Computed values

When a F substitutional on O (FO) (site 3 of 3) in CrLa<sub>2</sub>O<sub>6</sub> in No. 15 (1 out of 24) is calculated with HSE06, the lattice constant a is 14.33 Å, the lattice constant b is 4.419 Å, the lattice constant c is 8.455 Å, the mean distance from the doped site to its 5 nearest neighbours is 2.585 Å and the change in volume per atom is -0.390 %.
We ran r2SCAN on a Zn substitutional on Bi (ZnBi) in pyroxene-type GaBiO<sub>3</sub> (1 out of 8) and found that its lattice constant a is 5.395 Å, its lattice constant b is 5.114 Å, its lattice constant c is 9.916 Å, its mean distance from the doped site to its 4 nearest neighbours is 2.048 Å and its change in volume per atom is -1.743 %.
We ran r2SCAN on Ta<sub>2</sub>HfGe<sub>2</sub> in No. 127 and found that its lattice constant a is 6.953 Å, its lattice constant c is 3.533 Å, its density is 13.33 g/cm³, its mean distance to the nearest neighbour is 2.641 Å and its shortest distance between two atoms is 2.586 Å.
We ran r2SCAN on Pb substituting for Pt (11-fold site) in Pt2Ge in P31m (1 in 18) and found that its lattice constant a is 6.656 Å, its lattice constant c is 3.730 Å, its mean distance from the doped site to its 11 nearest neighbours is 3.026 Å and its change in volume per atom is 3.207 %.
When a Zr substitutional on Hf (ZrHf) in Hf<sub>2</sub>Mg<sub>3</sub> in No. 166 (1 out of 14) is calculated with r2SCAN, the lattice constant a is 3.198 Å, the lattice constant c is 38.46 Å, the mean distance from the doped site to its 12 nearest neighbours is 3.169 Å and the change in volume per atom is 0.234 %.
When a Ga substitutional on B (GaB) in h-boron nitride (x_Ga = 5.56%) is calculated with r2SCAN+rVV10, the lattice constant a is 2.520 Å, the lattice constant c is 6.600 Å, the mean distance from the doped site to its 3 nearest neighbours is 1.788 Å and the change in volume per atom is 2.742 %.
When a Nb substitutional on Cu (NbCu) in θ-CuAl<sub>2</sub> (x_Nb = 12.5%) is calculated with r2SCAN, the lattice constant a is 6.061 Å, the lattice constant c is 4.899 Å, the mean distance from the doped site to its 10 nearest neighbours is 2.659 Å and the change in volume per atom is 4.196 %.
We ran r2SCAN on a Pt substitutional on Ni (PtNi) in Ni<sub>3</sub>W in No. 223 (x_Pt = 4.17%) and found that its lattice constant a is 4.573 Å, its mean distance from the doped site to its 14 nearest neighbours is 2.700 Å and its change in volume per atom is 1.596 %.
We ran r2SCAN on ordered Sc<sub>0.5</sub>In<sub>0.5</sub>N in No. 1 and found that its lattice constant a is 3.555 Å, its lattice constant b is 5.506 Å and its lattice constant c is 9.373 Å.
When a P substitutional on O (PO) (site 1 of 3) in AlWO<sub>4</sub> in No. 12 (x_P = 12.5%) is calculated with PBEsol, the lattice constant a is 9.730 Å, the lattice constant b is 5.820 Å, the lattice constant c is 4.922 Å, the mean distance from the doped site to its 3 nearest neighbours is 2.311 Å and the change in volume per atom is 15.61 %.
We ran HSE06 on Al<sub>4</sub>GaP<sub>4</sub>As in No. 8 and found that its lattice constant a is 12.92 Å, its lattice constant b is 3.896 Å, its lattice constant c is 9.542 Å, its density is 2.991 g/cm³, its mean distance to the nearest neighbour is 2.375 Å and its β of the conventional cell is 119.5 °.
In experiments on Mn (α, I-43m), the density is 7.43 g/cm³ (298 K). We ran r2SCAN on elemental manganese in No. 194 and found that its lattice constant a is 2.460 Å, its lattice constant c is 11.94 Å, its density is 8.748 g/cm³, its mean distance to the nearest neighbour is 2.441 Å and its shortest distance between two atoms is 2.438 Å.
When a vanadium substitutional on Ta (site 2 of 2) in WNbTa<sub>2</sub>Si<sub>8</sub> in No. 10 (1 out of 8) is calculated with r2SCAN, the lattice constant a is 6.519 Å, the lattice constant b is 3.238 Å, the lattice constant c is 8.672 Å, the mean distance from the doped site to its 10 nearest neighbours is 2.625 Å and the change in volume per atom is -0.738 %.
As measured, La3Al (P63/mmc) has a = 7.25 Å (polycrystal, X-ray diffraction) and a density of 5.971 g/cm³ (hexagonal, X-ray density). We ran r2SCAN on Ni3Sn-type La3Al in P63/mmc and found that its lattice constant a is 7.251 Å, its lattice constant c is 5.434 Å, its density is 5.955 g/cm³, its mean distance to the nearest neighbour is 3.292 Å and its shortest distance between two atoms is 3.285 Å.
We ran r2SCAN on Al<sub>3</sub>MoTi<sub>4</sub> in No. 123 and found that its lattice constant a is 4.336 Å and its lattice constant c is 6.785 Å.
When ZrWCoSi2 in I-4m2 is calculated with PBEsol, the lattice constant a is 3.731 Å and the lattice constant c is 10.72 Å.